{"compound": "ordered Na0.5Li0.5BC", "space_group": "P-3m1, No. 164", "system": "SL with (m, n) = (1, 1)", "method": "DFT-PBEsol", "formation enthalpy [eV per atom]": -0.2}
{"compound": "ZrRu2SiGe", "space_group": "Pmmn", "system": "2 + 2 superlattice", "method": "DFT-r2SCAN", "formation enthalpy [eV per atom]": -0.7}
{"compound": "GaYSiGe", "space_group": "P4/mmm, No. 123", "system": "SL with (m, n) = (1, 1)", "method": "DFT (LDA)", "electronic DOS in a window of about ±0.4 eV centered on the Fermi energy [states/eV per atom]": 0.399}
{"compound": "Mn2La", "space_group": "Fd-3m, No. 227", "method": "SOGGA", "remark": "not the ground state", "electronic DOS in a window of about ±0.4 eV centered on the Fermi energy [states/eV per atom]": 1.195, "spin polarisation of the electronic states near the Fermi level [%]": -8.00, "maximum local spin moment [Bohr magnetons]": 2.090, "MAE (positive for easy axis) [meV/atom]": 0.000, "magnetocrystalline anisotropy energy per unit volume (positive values favor an easy axis) [MJ/m³]": 0.000, "M_orb for the most magnetic atomic species [Bohr magnetons]": -0.008}
{"compound": "GaAlTiCd", "space_group": "Pmmm, No. 47", "system": "SL with (m, n) = (3, 3)", "method": "DFT-r2SCAN", "formation enthalpy [eV per atom]": -0.3}
{"compound": "InAgSeS", "space_group": "R-3m, No. 166", "system": "SL with (m, n) = (2, 2)", "method": "DFT-r2SCAN", "V/N [Å³/atom]": 21}
{"compound": "chalcopyrite AlCuSe2", "method": "DFT-PBEsol", "harmonic mean of the directional hole effective masses [m_e]": 0.320}
{"compound": "Zn4CuCaBaGe3", "space_group": "Pmm2, No. 25", "system": "SL with (m, n) = (1, 1)", "method": "DFT (LDA)", "electronic DOS in a window of about ±0.4 eV centered on the Fermi energy [states/eV per atom]": 0.320}
{"compound": "ordered CaSn2Se1.5S1.5", "space_group": "P2/m, No. 10", "system": "SL with (m, n) = (1, 1)", "method": "DFT (LDA)", "formation enthalpy [eV per atom]": -1.0}
{"compound": "Ga3AsSb2", "space_group": "F222, No. 22", "method": "SOGGA", "remark": "doubtful: it includes the strain energy of another functional's geometry", "formation enthalpy [eV per atom]": 0.0}
{"compound": "Nb5RuGe2", "space_group": "P-4m2", "method": "DFT-r2SCAN", "electronic DOS in a window of about ±0.4 eV centered on the Fermi energy [states/eV per atom]": 0.495}
{"compound": "NdCd", "space_group": "Pm-3m", "method": "HISS", "remark": "doubtful: the run may have ended in a false, metastable or unconverged electronic or spin state", "electronic DOS in a window of about ±0.4 eV centered on the Fermi energy [states/eV per atom]": 1.327, "spin polarisation of the electronic states near the Fermi level [%]": 49.99, "maximum local spin moment [Bohr magnetons]": 3.926}
{"compound": "GaNi2Ba", "space_group": "R-3m, No. 166", "method": "optB86b-vdW", "theoretical band gap [eV]": 0.0}
{"compound": "CuNiLaNaAs2", "space_group": "P-6m2, No. 187", "system": "SL with (m, n) = (2, 2)", "method": "AM05", "formation enthalpy [eV per atom]": -0.6}
{"compound": "ordered ZnSi0.5Ge0.5PSb", "space_group": "P1, No. 1", "system": "SL with (m, n) = (3, 3)", "method": "DFT-HSE06", "crystal density [g/cm^3]": 4.762, "avg. NN distance rNN [Å]": 2.395, "cell parameter a [Å]": 5.776, "b-axis lattice constant [Å]": 5.778, "length of lattice vector c [Å]": 17.24, "average distance from Si to its 4 nearest neighbors [Å]": 2.425}
{"compound": "Ge2BiAsSe2", "space_group": "P2_1/m, No. 11", "system": "SL with (m, n) = (2, 2)", "method": "HSE06+D3(BJ)", "remark": "doubtful: it includes the strain energy of another functional's geometry", "formation enthalpy [eV per atom]": -0.1}
{"compound": "Nb2MgC", "space_group": "R-3m, No. 166", "method": "optB86b-vdW", "electronic DOS in a window of about ±0.4 eV centered on the Fermi energy [states/eV per atom]": 0.593}
{"compound": "B1 HfN", "measured": "a = 4.518 Å (fcc), density 14 g/cm³", "method": "DFT-r2SCAN", "cell parameter a [Å]": 4.525, "crystal density [g/cm^3]": 13.80, "avg. NN distance rNN [Å]": 2.263, "average distance from Hf to its 6 nearest neighbors [Å]": 2.263}
{"compound": "Fe2NiCo", "space_group": "Imm2, No. 44", "method": "DFT-PBEsol", "remark": "doubtful", "electronic DOS in a window of about ±0.4 eV centered on the Fermi energy [states/eV per atom]": 1.378}
{"compound": "Ba2H2O2BrCl", "space_group": "P3m1, No. 156", "system": "SL with (m, n) = (1, 1)", "method": "PBEsol+D3(BJ)", "formation enthalpy [eV per atom]": -2.3}
{"compound": "AgCuTh2AsPO2", "space_group": "Pm, No. 6", "system": "SL with (m, n) = (2, 2)", "method": "DFT-PBEsol", "V/N [Å³/atom]": 16}
{"compound": "ZnCN2", "space_group": "R-3m", "measured": "ZnCN2 (I-42d): volume 13.16 Å³/atom (293 K, diffraction)", "method": "BEEF-vdW", "V/N [Å³/atom]": 11}
{"compound": "Bi2VSbO8", "space_group": "P2/c", "system": "2 + 2 superlattice", "method": "DFT (LDA)", "me* [m_e]": 1.00}
{"compound": "LaKF4", "space_group": "P4/mmm", "method": "DFT-r2SCAN", "formation enthalpy [eV per atom]": -4.0}
{"compound": "ZrHfCS", "space_group": "P-6m2, No. 187", "method": "PET-OMAD-S (machine-learned potential)", "VRH shear modulus G [GPa]": 111.7, "Young's modulus E in the Hill approximation [GPa]": 273.5, "C11 [GPa]": 283.6, "C12 [GPa]": 93.25, "C13 [GPa]": 105.4, "C33 [GPa]": 315.6}
{"compound": "ordered Fe3Si0.5Ge0.5", "space_group": "Pm-3, No. 200", "system": "SL with (m, n) = (1, 1)", "method": "DFT-r2SCAN", "formation enthalpy [eV per atom]": -0.1}
{"compound": "IrRu3", "space_group": "P6_3/mmc, No. 194", "method": "vdW-DF-C09", "electronic DOS in a window of about ±0.4 eV centered on the Fermi energy [states/eV per atom]": 0.859}
{"compound": "rhombohedral AlBiO3", "method": "RPA@r²SCAN", "formation enthalpy [eV per atom]": -2.3}
{"compound": "AgFeCo8", "space_group": "P2/c, No. 13", "system": "SL with (m, n) = (2, 2)", "method": "DFT-HSE06", "remark": "doubtful: it includes the strain energy of another functional's geometry", "formation enthalpy [eV per atom]": 0.0}
{"compound": "ordered Cr2As0.5P0.5", "space_group": "P4/mmm, No. 123", "system": "SL with (m, n) = (1, 1)", "method": "DFT (LDA)", "remark": "not the ground state", "formation enthalpy [eV per atom]": 0.2}
{"compound": "BaSrMg2P2H2", "space_group": "P3m1", "system": "2 + 2 superlattice", "method": "DFT-HSE06", "V/N [Å³/atom]": 20}
{"compound": "Ni2PtCoIr4", "space_group": "P-4m2, No. 115", "system": "SL with (m, n) = (1, 1)", "method": "MS1", "electronic DOS in a window of about ±0.4 eV centered on the Fermi energy [states/eV per atom]": 1.126}